First-principles data

MnP (Pnma) by GGA-PBEsol -> average volume per atom 11.1 Å³/atom; vs expt.: volume 12.34 Å³/atom (diffraction)
BaPbHf2O6 (P4/mmm), under 10 GPa pressure by rSCAN -> average volume per atom 13.4 Å³/atom
alpha-quartz SiO2 (P3221) by PBE+D3 (remark: doubtful: it includes the strain energy of another functional's geometry) -> E − E(P6422) -29.57 meV per atom
MnBi2S4, 2D sheet, biaxial in-plane strain ε = +1% by GGA-PBEsol -> total magnetic moment per atom 0.71 μ_B/atom